Calculations on BiTi₂Sb₃ [Fmm2] with r²SCAN+rVV10 (remark: doubtful: it includes the strain energy of another functional's geometry) yield a formation energy of -0.38 eV/atom. With MACE-MPA-0 (machine-learned potential), we obtain for WPd2Cu [Fmmm] a formation energy of 0.06 eV/atom. With r²SCAN, we obtain for Ag₅SbO₄S [P4/nmm] (remark: doubtful: two programs disagree under PBEsol) a formation energy of -0.53 eV/atom. Calculations on Hg₂Pb₃S₅ [C2/m] with GGA-PBEsol yield a formation energy of -0.34 eV/atom. With r²SCAN, we obtain for Ti₄C₃O [R-3m] a formation energy of -1.52 eV/atom. With SevenNet-l3i5 (machine-learned potential), we obtain for Al₈Ga₄PtPdY₂ [I4/mmm] a formation energy of -0.60 eV/atom. Calculations on ZnSc₂LuN [P4/mmm] with mBEEF yield a formation energy of -0.99 eV/atom. With RPA@r²SCAN, we obtain for VBSe [R-3m] a formation energy of -0.76 eV/atom. Calculations on PoSe₂ [C2/m] with r²SCAN+D3(BJ) yield a formation energy of -0.06 eV/atom. With GGA-PBEsol, we obtain for VNbZr₂O₈F₂ [Cm] a formation energy of -3.05 eV/atom. Calculations on ordered Mg₀.₂Cd₀.₈O [I4/m] with GGA-PBEsol yield a formation energy of -1.39 eV/atom. With PET-OMat-S (machine-learned potential), we obtain for SnVW₂S₈ [P3m1] (remark: doubtful: it includes the strain energy of another functional's geometry) a formation energy of -0.48 eV/atom. With r²SCAN, we obtain for SnPtY [F-43m] a formation energy of -1.14 eV/atom. With optB88-vdW, we obtain for SnGeO₃ [P2₁/m] (remark: doubtful: it includes the strain energy of another functional's geometry) a formation energy of -1.41 eV/atom. With MACE-MPA-0 (machine-learned potential), we obtain for In₉LaCa₂ [I4/mmm] (I4/mmm-type order, 67% pairs of dissimilar atoms) a formation energy of -0.38 eV/atom. With r²SCAN+D4, we obtain for C₆H₈Br₄Hg₂N₂ [P-1] a formation energy of -0.28 eV/atom. With SCAN, we obtain for KAuCl4 [C2/c] (remark: doubtful: it includes the strain energy of another functional's geometry) a formation energy of -1.14 eV/atom. Measurements on KAuCl4 (P21/c) find a formation enthalpy of -609 kJ/mol (isoperibol solution calorimetry). With GGA-PBEsol, we obtain for Pd₂HfO₆ [P-31m] a formation energy of -1.42 eV/atom. Calculations on HfAg5 [P4/mmm] with HSE (remark: doubtful: it includes the strain energy of another functional's geometry) yield a formation energy of 0.07 eV/atom. With r²SCAN, we obtain for PtTa₇ [I4/mmm] a formation energy of -0.21 eV/atom. Calculations on Ag₆CaGe₂ [P4/mmm] with GGA-PBEsol yield a formation energy of -0.18 eV/atom. Calculations on AgAuSc [P4/mmm] with DFT-LDA yield a formation energy of -0.66 eV/atom. With MACE-MPA-0 (machine-learned potential), we obtain for RuTiHf₂ [P4/mmm] a formation energy of -0.35 eV/atom. Calculations on Ta5Ni [C2/m] with GGA-PBEsol yield a formation energy of -0.02 eV/atom. Calculations on AlZn₃Sr₂ [P-6m2] with PET-OMAD-S (machine-learned potential) yield a formation energy of -0.20 eV/atom. With r²SCAN, we obtain for GaPtNb [P-62m] a formation energy of -0.56 eV/atom. Calculations on HfTiGe2O8 [C2/m] with GGA-PBEsol yield a formation energy of -2.55 eV/atom. Calculations on Y₂OS₂ [P4/nmm] with r²SCAN (remark: doubtful: it includes the strain energy of another functional's geometry) yield a formation energy of -2.88 eV/atom. Calculations on FeNbTi₃ [C2/m] with r²SCAN yield a formation energy of -0.03 eV/atom. With GGA-PBEsol, we obtain for Pb₂Mg₂SbPAs₂ [P1] a formation energy of -0.05 eV/atom. Calculations on Ni₂Fe₅Mn [I4/mmm] with WC (remark: doubtful: it includes the strain energy of another functional's geometry) yield a formation energy of 0.11 eV/atom. Calculations on Al₂Ga₂BAs₅ [P1] (P1-type order, 63% pairs of dissimilar atoms) with DFT-LDA (remark: doubtful: it includes the strain energy of another functional's geometry) yield a formation energy of -0.23 eV/atom.